1. HfTiGe (P4/nmm): WC (remark: doubtful: it includes the strain energy of another functional's geometry) formation energy -0.7 eV per atom
2. YCu3AsP (P-3m1), periodic 2/2 multilayer: WC (remark: doubtful: it includes the strain energy of another functional's geometry) formation energy -0.6 eV per atom
3. 3R-molybdenum diselenide (R3m): LDA (remark: doubtful: it includes the strain energy of another functional's geometry) formation energy -0.7 eV per atom; vs observed: MoSe2 (P63/mmc): formation enthalpy -234.4 kJ/mol (298 K, fluorine combustion calorimetry)
4. HfMn2Co2Zn (Imm2), periodic 1/1 multilayer: GGA-PBEsol (remark: not the ground state) formation energy -0.2 eV per atom
5. PdAuSn8 (C222), 1 + 1 superlattice: GGA-PBEsol formation energy -0.2 eV per atom
6. Hf3Zr3CN (P312), periodic 2/2 multilayer: r²SCAN formation energy -0.8 eV per atom
7. TaWRu4In2 (R-3m), periodic 2/2 multilayer: PET-OMat-S (machine-learned potential) formation energy -0.1 eV per atom
8. Sc6HfZr (Pm), periodic 1/1 multilayer: r²SCAN formation energy 0.0 eV per atom
9. FeCoNi2 (P4/mmm): RPA@PBEsol (remark: doubtful: it includes the strain energy of another functional's geometry) formation energy -0.1 eV per atom
10. Sr2Ag2Pd2ZnGe3 (P-4m2), periodic 1/1 multilayer: revTPSS (remark: doubtful: it includes the strain energy of another functional's geometry) formation energy -0.5 eV per atom
11. Cd4Ag (I4/m): LDA (remark: doubtful: it includes the strain energy of another functional's geometry) formation energy 0.0 eV per atom
12. Sr2Y2O4IBr (P4mm), periodic 2/2 multilayer: MACE-MPA-0 (machine-learned potential) formation energy -2.9 eV per atom
13. TbYCuInC (Pmmm), periodic 1/1 multilayer: GGA-PBEsol formation energy -0.3 eV per atom
14. Ru6Co4CuNi (P3m1), periodic 1/1 multilayer: HSE (remark: doubtful: it includes the strain energy of another functional's geometry) formation energy 0.1 eV per atom
15. V3Mo3Si2 (R32), periodic 1/1 multilayer: PET-OMAD-S (machine-learned potential) formation energy -0.5 eV per atom
16. Cs2Al2BiAsH2 (P3m1), periodic 1/1 multilayer: r²SCAN formation energy -0.4 eV per atom
17. CrFePt6 (P4/mmm), periodic 1/1 multilayer: LDA formation energy -0.1 eV per atom
18. WB2 (tungsten diboride) (R-3m): GGA-PBEsol formation energy -0.4 eV per atom
19. LaCoGe2Si (I4mm): GGA-PBEsol formation energy -0.7 eV per atom
20. Co4LiGaGe2 (P4/mmm), periodic 1/1 multilayer: optPBE-vdW formation energy -0.2 eV per atom
21. HfZrIn6 (P4/nmm), periodic 2/2 multilayer: PET-OMat-S (machine-learned potential) formation energy -0.2 eV per atom
22. Fe2Pt3Ni (P4/mmm): HSE (remark: doubtful: it includes the strain energy of another functional's geometry) formation energy -0.5 eV per atom
23. Ti4Ir (I4/m): r²SCAN formation energy -0.5 eV per atom
24. InSnCu2 (P-3m1), periodic 4/4 multilayer: HSE formation energy 0.0 eV per atom
25. HfRh (Pm-3m): RPA@r2SCAN (remark: doubtful: it includes the strain energy of another functional's geometry) formation energy -0.8 eV per atom; vs observed: formation enthalpy -191.6 kJ/mol (experimental value quoted from Topor and Kleppa)
26. CaIrPtSiGe (P21/m), periodic 2/2 multilayer: HSE formation energy -0.9 eV per atom
27. Co3Ni3Cu2 (Pmn21), periodic 2/2 multilayer: MACE-MPA-0 (machine-learned potential) formation energy 0.1 eV per atom
28. HfNbCr4 (F-43m): MACE-MPA-0 (machine-learned potential) formation energy -0.1 eV per atom
29. CuInSeS (Pmm2), periodic 1/1 multilayer: BEEF-vdW formation energy -0.5 eV per atom
30. L12 TiPd3: PET-OMat-S (machine-learned potential) formation energy -0.7 eV per atom; vs observed: TiPd3 (P63/mmc): formation enthalpy -0.674 eV per atom
31. CrMoP2 (P-6m2), periodic 4/4 multilayer: r²SCAN formation energy -0.5 eV per atom
32. FeReAu2Ga4 (Pmm2), periodic 1/1 multilayer: r²SCAN (remark: doubtful) formation energy 0.0 eV per atom